DFT (r2SCAN) predicts that Pd4Pt2In (space group C2/m) has an interband ε2 (3 eV) of 10 and an interband ε2 (5 eV) of 4.8.

DFT (r2SCAN) gives CaLa2MgIr (space group P4/mmm) an interband ε2 (3 eV) of 8.0 and an interband ε2 (5 eV) of 4.5.

DFT (r2SCAN) gives Sr2AmTaO6 (space group P2_1/c) a mean Bader charge (Sr) of 1.61 e, a mean Bader charge (Am) of 2.05 e, a mean Bader charge (Ta) of 2.99 e and a mean Bader charge (O) of -1.38 e.

DFT (r2SCAN) predicts that HfZr2PdCu2Al3 (space group Amm2) has a states at Fermi level with spin-orbit coupling of 0.41 per eV per atom.

DFT (r2SCAN) predicts that Na2HgF4 (space group I4_1/amd) has a mean electron mass of 0.58 m_e.

DFT (r2SCAN) gives TaMn4Ga (space group F-43m) a volume of 13.3 Å³/atom.

When InSe (3-layer polytype, R3m) is measured, the bulk modulus is 35 GPa (ultrasonic measurement). r2SCAN+rVV10 gives indium monoselenide (space group Pmmn) a bulk modulus of 42 GPa.

DFT (r2SCAN) predicts that Zr4C3N (space group R-3m) has a plasma frequency of 4.40 eV, a rms Fermi velocity of 8.47 ×10⁵ m/s, a resistivity times mean free path of 21.8 ×10⁻¹⁶ Ω m², a lowest plasma frequency of 3.24 eV, a highest plasma frequency of 4.88 eV and a resistivity times mean free path along best axis of 17.8 ×10⁻¹⁶ Ω m².

r2SCAN+rVV10 shifted to the HSE06 gap gives Tl3Ca2USe6 (space group C2/m) a refractive index at 589 nm (at 19° from b) of 3.19, a refractive index at 589 nm (at 22° from a) of 3.24 and a refractive index at 589 nm (at 29° from c) of 3.42.

r2SCAN+U predicts that SrMn(PO4)2 (space group P-3) has an elastic constant (C11) of 150 GPa, an elastic constant (C12) of 17.2 GPa, an elastic constant (C13) of 43.3 GPa, an elastic constant (C33) of 87.9 GPa, an elastic constant (C44) of 50.9 GPa and an elastic constant (C14) of 7.7 GPa.

hybrid DFT (HSE06) predicts that RbK2(CO3)2 (space group R-3m) has a sizes of the largest moments within atomic spheres (O) of 0.11 μB.

DFT (r2SCAN) predicts that Ag2MgSiS4 (space group I-4) has a hole mass (in the ab plane) of 1.2 m_e and a hole mass (along c) of 2.7 m_e.

r2SCAN+U shifted to the HSE06 gap gives CsMo(SO4)2 (space group P-3) an onset of direct absorption at 1 per μm of 4.77 eV, a calculated onset above band gap of 0.82 eV, an onset of direct absorption at 10 per μm of 6.19 eV, a direct absorption at 589 nm of 0.00 per μm and an efficiency of an ideal solar cell 0.5 μm thick by direct absorption of 0.0 %.

r2SCAN+rVV10 gives NaAg2PSe4 (space group I-42m) a mean electron mass of 0.19 m_e.

r2SCAN+rVV10 shifted to the HSE06 gap gives ordered MgBr0.5Cl1.5 (space group R-3m) an onset of direct absorption at 1 per μm of 6.61 eV, a calculated onset above band gap of 0.10 eV, an onset of direct absorption at 10 per μm of 7.42 eV, a direct absorption at 589 nm of 0.00 per μm and an efficiency of an ideal solar cell 0.5 μm thick by direct absorption of 0.0 %.

r2SCAN+U predicts that Ca3Fe2TiO8 (space group P2_1) has an elastic constant (C46) of -0.4 GPa.

DFT (r2SCAN) gives SrCaSn (space group P6_3/mmc) an energy of formation of -0.74 eV/atom.

r2SCAN+U gives Mg2InWO6 (space group P1) a volume of 11.2 Å³/atom.

DFT (r2SCAN) predicts that NiPd2Sb4 (space group C2/m) has a resistivity times mean free path along worst axis of 18.3 ×10⁻¹⁶ Ω m².

DFT (r2SCAN) predicts that HfRu5Ga4 (space group P4/mmm) has a states at the Fermi level of 0.65 per eV per atom.

DFT (r2SCAN) gives La2Ni4AlSi3 (space group P-4m2) an absorption of a small sphere in water (400 to 700 nm) of 20 μm²/μm³ and an absorption of a small sphere in water (700 to 1350 nm) of 7.9 μm²/μm³.

r2SCAN+U predicts that Rb3CdNi2F9 (space group P-3m1) has a largest spin moment within a sphere of 1.75 μB.

r2SCAN+U shifted to the HSE06 gap gives Fe3Al5O12 (space group C2/m) an onset of direct absorption at 1 per μm of 3.68 eV, a calculated onset above band gap of 0.02 eV, an onset of direct absorption at 10 per μm of 4.51 eV, a direct absorption at 589 nm of 0.00 per μm and an efficiency of an ideal solar cell 0.5 μm thick by direct absorption of 0.5 %.

r2SCAN+rVV10 gives Hg3SiSe2F6 (space group P-3m1) a distance to the next valence band of 0.00 eV.